Formula & Symmetry & System & Method & Result & measured \\
\hline
AuCu3-type In3Y & - & - & DFT-LDA & volume 22.8 Å³/atom & volume 24.33 Å³/atom (diffraction) \\
trigonal ordered Sc0.5Al0.5N & P3m1 & on the lattice of GaAlN2 & GLLB-SC & calculated smallest direct gap 5.354 eV & - \\
AlB2-type B2Sc & - & - & PET-OMAD-S (machine-learned potential) & formation energy -0.89 eV/atom & formation enthalpy -307 kJ/mol (298 K, solute-solvent drop calorimetry) \\
trigonal Li2N2Zr & P-3m1 & -1.6% biaxial strain in the (0001) plane & HSE06@PBE & calculated smallest direct gap 3.558 eV & - \\
cubic GaPbY & F-43m & - & PET-OMAD-S (machine-learned potential) & lowest optical phonon at the zone centre (negative if imaginary) 92.80 cm⁻¹ & - \\
WC-type CMo & - & at 10 GPa & DFT (PBEsol) & resistivity from phonons at 300 K (in the basal plane) 6.510 μΩ cm; resistivity from phonons at 300 K (along c) 7.604 μΩ cm; electron-phonon coupling constant λ 0.169; electrons' mean free path at 300 K 25.31 nm & CMo (fcc, Fm-3m) at ambient pressure: resistivity 49 μΩ cm; CMo (hexagonal) at ambient pressure: resistivity 50 μΩ cm; CMo (phase not stated) at ambient pressure: electron–phonon coupling constant 0.67 \\
c-BP & - & -4.5% biaxial strain in the (111) plane & WC & calculated smallest direct gap 2.535 eV & BP (F-43m): smallest direct gap 4.25 eV (film, photo- and electroreflectance) \\
pyrite-type RuSe2 & - & - & DFT (PBEsol) & bulk modulus 161 GPa & - \\
HfVWC2 & R3m & - & PET-OMat-S (machine-learned potential) & formation energy -0.45 eV/atom & - \\
rhombohedral ordered In0.5Al0.5N & R-3m & - & DFT (PBEsol) & elastic constant C33 469.1 GPa; elastic constant C44 121.4 GPa; Poisson's ratio (Hill average) 0.240; longitudinal speed of sound in a polycrystal 7.635 km/s; transverse speed of sound in a polycrystal 4.463 km/s; elastic Debye temperature 674.5 K & - \\
cubic F6NaP & Fm-3m & - & CHGNet 0.3.0 (machine-learned potential) & volume 15.3 Å³/atom & volume 13.79 Å³/atom (diffraction) \\
B3 AlAs & - & +1% biaxial strain in the (111) plane & DFT (PBE) & electron effective mass 0.33 m_e & unstrained AlAs (zincblende, F-43m): electron mass 0.35 m_e (X minimum) \\